* InGa5As3Sb3 (P3m1), Se substituting for Sb (site 2 of 3), 1 in 9: DFT-PBEsol (remark: doubtful: it includes the strain energy of another functional's geometry) ΔE_sub -0.22 eV
* Co2AlFe (P4/mmm): DFT-PBEsol theoretical band-gap energy 0.00 eV
* tetragonal HfO2 (100) surface, d_slab = 8.9 Å: LAK (remark: doubtful: it includes the strain energy of another functional's geometry) surface energy 1.75 J/m²
* ScGaAlInO6 (R3): DFT (LDA) average volume per atom 10.1 A^3/atom
* MgZn3O4 (Cm), (010) surface, 4.9 Å film: DFT (LDA) theoretical band-gap energy 1.83 eV [experiment: MgZn3O4 (alloy, P63mc): band gap = 3.83 eV (film, optical absorption)]
* CsCdBr3 (10-10) surface (P63/mmc), d_slab = 20.5 Å: DFT-PBE surface energy 0.06 J/m²
* Cu4Zn (I4/m): SCAN electronic DOS in a window of about ±0.4 eV centered on the Fermi energy 0.274 states/eV per atom
* Cd5S4Se (100) surface (Imm2), d_slab = 8.3 Å: PBEsol+D3 ionization potential (IP) 6.01 eV
* Fe2AlB2 MAB phase (100) surface, d_slab = 4.3 Å: DFT-PBEsol magnetization M 0.49 Bohr magnetons per atom
* GaAlPAs (11-20) surface (P3m1), d_slab = 3.9 Å: HSE06@PBE theoretical band-gap energy 2.70 eV
* α-ThSi2-type LaSi2 (I41/amd), (100) surface, 6.4 Å film: r2SCAN+SOC (remark: doubtful: it includes the strain energy of another functional's geometry) surface energy 1.07 J/m²
* Ag2CuSn (P21/m): DFT-PBEsol average volume per atom 16.8 A^3/atom
* bcc Fe (001) surface (Im-3m), d_slab = 7.1 Å: DFT-PBE magnetization M 2.67 Bohr magnetons per atom
* Ba4AlFeNb2O12 (Amm2): RPBE (remark: doubtful: it includes the strain energy of another functional's geometry) enthalpy of formation -2.48 eV atom⁻¹
* Al2SbAs (P3m1): PET-MAD-S 1.6 (machine-learned potential) maximum zone-centre phonon frequency ω_max of the modelled cell 350.6 cm^-1
* Zr3SnS8 (P-3m1), atomically thin sheet, layer count 1: PET-MAD-S 1.6 (machine-learned potential) (remark: doubtful: it includes the strain energy of another functional's geometry) enthalpy of formation -1.46 eV atom⁻¹
* Ta2Si (I4/mcm), (101) surface, 9.7 Å film: DFT-PBE electronic DOS in a window of about ±0.2 eV centered on the Fermi energy 0.833 states/eV per atom
* TlInP2 (Cm), Si_In, biaxial ε∥ = -2% in (11-20) ({110} in cubic indices), 1/9 substitution: DFT-r2SCAN theoretical E_LUMO − E_HOMO 0.000 eV
* TlIn (R-3m), Cd_Tl, 1 in every 16 substituted: DFT-PBE (remark: doubtful) electronic DOS in a window of about ±0.4 eV centered on the Fermi energy 0.667 states/eV per atom
* zinc-blende AlP (110) surface (F-43m), d_slab = 7.8 Å: DFT-PBE ionization potential (IP) 5.78 eV
* Si2CGe (Pmn21): DFT-PBEsol average volume per atom 14.8 A^3/atom
* Cu4SbAs (P4mm), neutral Cu vacancy (next to 2 As, 8 Cu and 2 Sb), 24-atom cell: DFT-PBEsol electronic DOS in a window of about ±0.4 eV centered on the Fermi energy 0.345 states/eV per atom
* rhombohedral LiNbO3 (11-20) surface (R3c), d_slab = 10.3 Å: MACE-MPA-0+D3(BJ) (machine-learned potential) surface energy 1.30 J/m²
* In3AlGaAs5 (Cm), (010) surface, 8.4 Å film: PBE0@PBE theoretical smallest direct gap 2.251 eV
* SnSiO4 (Cmmm): DFT-PBE (remark: doubtful: it includes the strain energy of another functional's geometry) enthalpy of formation -1.92 eV atom⁻¹
* Ba4Zr2HfTiO12 (I4mm): PBEsol+U theoretical band-gap energy 2.77 eV
* NiAg2Al5 (Pmm2): MACE-MPA-0 (machine-learned potential) enthalpy of formation -0.10 eV atom⁻¹
* Ba2Sr3Ta2Nb2O15 (P3m1): SevenNet-l3i5+D3(BJ) (machine-learned potential) average volume per atom 14.0 A^3/atom
* CrAsBr (R3m), Si substituting for As (site 2 of 2), 6.25% Si: PW91 theoretical E_LUMO − E_HOMO 0.109 eV
* ZrGa2 (010) surface (Cmmm), d_slab = 13.0 Å: DFT (LDA) (remark: doubtful: it includes the strain energy of another functional's geometry) surface energy 1.48 J/m²
* Mg2GeSiN4 (Pc), V_N^0 (site 3 of 4), simulation box of 32 atoms: DFT-PBE mean outward relaxation of the nearest neighbours around the defect -0.033 Å, largest host-atom relaxation distance 0.126 Å
* Ge3SSeTe (Cm): DFT-PBEsol (remark: doubtful: it includes the strain energy of another functional's geometry) enthalpy of formation -0.17 eV atom⁻¹